DFT results

## YPd$_5$Si (P4/mmm)
HISS results
calculated band gap: 0.0 eV

## ordered MgS$_{0.5}$Se$_{0.5}$ (I-42d), -3% (001) biaxial strain
GGA-PBEsol results
energy relative to the unstrained cell: 6.692 meV/atom
mean in-plane stress, positive in tension: -1.525 GPa

## wurtzite indium monophosphide (P6$_3$mc)
MACE-MPA-0 (machine-learned potential) results
volume: 27 Å³ per atom
experiment: InP (F-43m): volume = 25.41 Å³/atom (diffraction)

## GaAl$_2$BAs$_4$ (Pm)
r²SCAN+SOC results
volume: 20 Å³ per atom

## KTaN$_2$ (I-42d)
GGA-PBEsol results
hole mass (harmonic mean over directions): 0.947 m_e
shear modulus (Hill average): 28.69 GPa
Young's modulus (Hill average): 73.72 GPa
elastic constant C11: 113.7 GPa
elastic constant C12: 24.45 GPa

## Li$_4$Sr$_3$Sn$_2$N$_6$ (C2/m)
HSE results
mean distance from Sn to its 4 nearest neighbours: 2.093 Å

## AuZn5 (P-62m)
GGA-PBEsol results
energy of formation: -0.1 eV per atom

## Th$_2$NBiO (P3m1)
GGA-PBEsol results
volume: 21 Å³ per atom